Calculations on tetragonal Cr₂CaSrO₄ [I4/mmm, tetragonal] with PBE+U (remark: not the ground state) yield a computed band gap of 0.00 eV.
With HSE06@PBE, we obtain for GaAl2AsSb2 [Imm2] (at 4.5 GPa) a computed band gap of 1.23 eV.
Calculations on trigonal Ga₄Te₂SeS [P3m1, trigonal] with HSEsol yield a computed band gap of 1.00 eV.
Calculations on a sheet of MoReSe4 (+1% biaxial strain in its plane) with DFT-LDA yield a computed band gap of 0.00 eV.
Measurements on WSi2 (hexagonal, P6222) find a band gap of 0.4 eV (film, resistivity vs temperature). With r2SCAN meta-GGA, we obtain for hexagonal WSi₂ a computed band gap of 0.15 eV.
Calculations on orthorhombic Al₇GaN₈ [Pmm2, orthorhombic] with rev-vdW-DF2 yield a computed band gap of 3.26 eV.
Calculations on MnCoPd3Ni3 [P-4m2] (+3% biaxial strain in the (100) plane) with DFT (PBE) yield a computed band gap of 0.00 eV.
With r2SCAN meta-GGA, we obtain for orthorhombic AgLuSe₂ [P2₁2₁2₁, orthorhombic] (+2.4% strain along [100], no Poisson relaxation) a computed band gap of 1.65 eV.
With DFT (PBEsol), we obtain for tetragonal CuPb₂TeO₆ [I4/m, tetragonal] ((001)-plane biaxial strain: +1%) a computed band gap of 0.26 eV.
With DFT (PBE), we obtain for a nanosheet of GeSb₂Te₄ a computed band gap of 0.31 eV.
Calculations on LiNbO3-type FeTiO₃ with DFT (PBEsol) yield a computed band gap of 0.00 eV.
With mBJ, we obtain for trigonal AlBN₂ [P3m1, trigonal] (at a pressure of 2 GPa) a computed band gap of 5.68 eV.
When Ti2SrBaO6 (alloy, Pm-3m) is measured, the band gap is 3.46 eV (film, optical absorption edge). With DFT (PBE), we obtain for cubic Ti₂SrBaO₆ [Fm3̄m, cubic] a computed band gap of 1.80 eV.
As measured, unstrained Sb2SeTe2 (R-3m) has a band gap of 0.34 eV (296 K, optical transmission). With HSE06 hybrid DFT, we obtain for tetradymite-type Sb₂SeTe₂ [R3̄m, rhombohedral] ((0001)-plane biaxial strain: -1%) (remark: doubtful: the step to a band edge, which was taken from another method's bands, may not hold here) a computed band gap of 0.00 eV.
Calculations on trigonal AlGa₂As₂Sb [P3m1, trigonal] with r2SCAN meta-GGA yield a computed band gap of 0.24 eV.
Calculations on tetragonal Sn₂HfPb₃O₉ [P4/mmm, tetragonal] (at a pressure of 2.5 GPa) with HSE06@PBE yield a computed band gap of 3.30 eV.